First-principles data

V2ReAl [P4_2/mmc] by TM -> volume 13.7 Å³ per atom
ordered Ga0.75Al0.125In0.125As0.875Sb0.125 [Cm], uniaxial strain ε = -1% along [001] by PBEsol -> volume 24.1 Å³ per atom
MgB2O4 [I4/m] by r²SCAN -> volume 9.4 Å³ per atom
ordered Ti0.5Zr0.5SSe [P-3m1] by SCAN+rVV10 -> volume 22.3 Å³ per atom
Co2BiAsS2 [P2_1] by PBEsol -> volume 15.5 Å³ per atom
Bi2O2S [Pnnm] by PET-OMat-S (machine-learned potential) -> volume 18.4 Å³ per atom
Ir5Ag [P4/mmm] by MACE-MPA-0 (machine-learned potential) -> volume 14.9 Å³ per atom
Nb7Si [I4/mmm] by PBEsol -> volume 16.9 Å³ per atom
PbSi6C3Ge4 [R3m] by PBEsol -> volume 17.4 Å³ per atom
rock-salt SnTe [Fm-3m], uniaxial strain ε = -2.4% along [001] by HSE06 -> volume 31.5 Å³ per atom [expt.: unstrained SnTe (Fm-3m): volume = 31.45 Å³/atom (diffraction)]
SnGe8C7 [P3m1] by GFN1-xTB (tight binding) -> volume 14.8 Å³ per atom
Nb3Hf3GeSi2 [P-62m] by GAM -> volume 17.3 Å³ per atom